First-principles data

According to HSE06, monoclinic Mg₂Rb₂S₃ [C2/m] has a calculated smallest direct gap of 3.38 eV, a theoretical density of 2.68 g/cm^3 and a decomposition energy ΔEd (compound minus competing phases) of 15 meV per atom. At the HSE06 level, orthorhombic CDyFN₂ [Cmcm] (remark: 4f levels left out) shows a calculated smallest direct gap of 4.06 eV and a calculated Eg (with SOC) of 4.04 eV. At the HSE06 level, orthorhombic Cd₂HgS₃ [Imm2] shows a calculated smallest direct gap of 1.48 eV and a calculated Eg (with SOC) of 1.47 eV. At the HSE06 level, ν-dysprosium orthoborate (remark: 4f levels left out) shows a calculated smallest direct gap of 7.28 eV. At the HSE06 level, cubic ordered Ga₀.₇₅Al₀.₂₅Sb [P4̄3m] shows a calculated smallest direct gap of 1.03 eV, a calculated Eg (with SOC) of 0.79 eV, a theoretical density of 5.17 g/cm^3 and a decomposition energy ΔEd (compound minus competing phases) of 3 meV per atom. According to HSE06, rhombohedral cadmium metatitanate has a calculated smallest direct gap of 4.76 eV and a calculated Eg (with SOC) of 4.66 eV. Experimentally, CdTiO3 (R-3) has a band gap of 4.0 eV (film, 151.04 nm, UV-Vis transmission). According to HSE06, monoclinic BiNaO₂ [C2/c] has a calculated smallest direct gap of 2.00 eV. At the HSE06 level, cubic Cs₂H₆Si [Fm3̄m] shows a calculated smallest direct gap of 3.79 eV, a theoretical density of 3.21 g/cm^3 and a decomposition energy ΔEd (compound minus competing phases) of -96 meV per atom. According to HSE06, CoAs2 [P21/c] has a calculated smallest direct gap of 0.40 eV. In experiments on it, the band gap is 0.35 eV (thermal gap, approximate). At the HSE06 level, wurtzite AlN [P63mc] shows a calculated smallest direct gap of 5.60 eV. In experiments on it, the band gap is 6.28 eV (wurtzite, 300 K). According to HSE06, YRuO4 [P21/c] has a calculated smallest direct gap of 1.89 eV. At the HSE06 level, NaCuZrS3 [Cmcm] shows a calculated smallest direct gap of 1.43 eV. Experimentally, NaCuZrS3 (Cmcm) has a band gap of 1.4 eV (powder, diffuse reflectance).